Simulation summary

Calculations on La₂NiGa in Amm2 with vdW-DF-cx yield a computed energy gap of 0.00 eV. Calculations on SrLaO4 in Cm (+1.5% biaxial strain in the (100) plane) with HSE06 yield a computed energy gap of 0.00 eV. Calculations on BaPtBiO6 in P312 (-0.5% uniaxial strain along [11-20]) with MS2 yield a computed energy gap of 0.00 eV. With GW (G0W0@HSE06), we obtain for KLiMgTe₂ in I4̄m2 a computed energy gap of 3.86 eV. Calculations on selenium dioxide in Fdd2 with DD-r2SCANH yield a computed energy gap of 4.30 eV. With r2SCAN50, we obtain for Cu₂ZnSiS₃Se in Cm a computed energy gap of 5.02 eV. Calculations on ZnAlNO in Pmc2₁ with vdW-DF-cx yield a computed energy gap of 2.07 eV. Calculations on AgAlSe2 in P-4m2 with LDA (VWN) yield a computed energy gap of 0.57 eV. Measurements on AgAlSe2 (I-42d) find a band gap of 2.55 eV. Calculations on AuNCO in Cmcm with GW (G0W0@PBE) yield a computed energy gap of 2.04 eV. Calculations on cadmium diphosphide in I4₁22 (in the CdAs₂ lattice) with r2SCAN yield a computed energy gap of 0.58 eV. In the lab, unstrained CdP2 (phase not stated) shows a band gap of 2.02 eV. With DD-RSH-CAM, we obtain for Ga₂AlAs₃ in I4̄m2 (+2% biaxial strain parallel to (001), zero out-of-plane strain) a computed energy gap of 1.26 eV. Calculations on AlAs in P42/mnm (-3.6% uniaxial strain along [110], other dimensions held) with PBEsol+D3(BJ) yield a computed energy gap of 1.16 eV. In experiments on unstrained AlAs (F-43m), the band gap is 2.2 eV (0 K).